DFT results

When γ-Ca2GeO4 is calculated with DD-RSH-CAM with spin-orbit coupling, the calculated excess of the smallest direct bandgap over the fundamental bandgap at the DD-RSH-CAM level is 0.05 eV. We ran r²SCAN+rVV10 on an orthorhombic ordered Mg0.25Cd0.75Te(010) slab (space group Amm2) and found that its surface formation energy is 0.5 J m⁻². We ran r²SCAN+U on rhombohedral Cu4Si3O8 (space group R-3m) and found that its net magnetization is 0.0 μB per atom. When rhombohedral RhTe (space group R-3m) is calculated with r²SCAN+D4, the average volume per atom is 22 Å³ per atom. Experimentally, RhTe (P63/mmc) has a volume of 19.51 Å³/atom (diffraction).